Calculations on Rb2BaO2 (space group P212121) with HSE06+D3 yield a calculated minimum vertical gap between the valence and conduction bands of 2.98 eV, a calculated SOC-corrected band gap of 2.95 eV, a calculated density of 4.88 g/cm3 and an E_hull (compound itself excluded from the hull) of 24 meV atom⁻¹. With r2SCAN+rVV10, we obtain for Ge2Sc2Te5 (space group #164) a calculated minimum vertical gap between the valence and conduction bands of 0.77 eV. Calculations on As2Ba4Te (space group #122) with r2SCANh yield a calculated minimum vertical gap between the valence and conduction bands of 1.95 eV, a calculated SOC-corrected band gap of 1.84 eV, a calculated density of 5.24 g/cm3 and an E_hull (compound itself excluded from the hull) of -33 meV atom⁻¹. Calculations on BaCoS2 (space group #11) with HSE06 yield a calculated minimum vertical gap between the valence and conduction bands of 2.23 eV and a calculated SOC-corrected band gap of 2.12 eV. Calculations on LaSiO3F (space group P-62c) with HSE06 yield a calculated minimum vertical gap between the valence and conduction bands of 7.21 eV. Calculations on B3O6Sb (space group #146) with r2SCAN yield a calculated minimum vertical gap between the valence and conduction bands of 5.62 eV. With HSE06, we obtain for scheelite-type LuVO4 (space group I41/a) a calculated minimum vertical gap between the valence and conduction bands of 4.19 eV. Experimentally, LuVO4 (I41/amd) has a band gap of 3.8 eV (single crystal). With HSE06, we obtain for Li2Gd4Bi8O19 (space group C2) a calculated minimum vertical gap between the valence and conduction bands of 3.24 eV. With HSE06, we obtain for clinopyroxene zinc metasilicate a calculated minimum vertical gap between the valence and conduction bands of 5.69 eV. With HSE06, we obtain for AlGa2N3 (space group #44) a calculated minimum vertical gap between the valence and conduction bands of 3.77 eV, a calculated SOC-corrected band gap of 3.77 eV, a calculated density of 5.23 g/cm3 and an E_hull (compound itself excluded from the hull) of 15 meV atom⁻¹. Experimentally, AlGa2N3 (alloy, P63mc) has a band gap of 4.09 eV (film, photoluminescence peak). Calculations on Mn3Ni3O16V4 (space group #5) with r2SCAN+U yield a calculated minimum vertical gap between the valence and conduction bands of 2.05 eV. Calculations on BO4V (space group #20) with r2SCAN yield a calculated minimum vertical gap between the valence and conduction bands of 3.28 eV.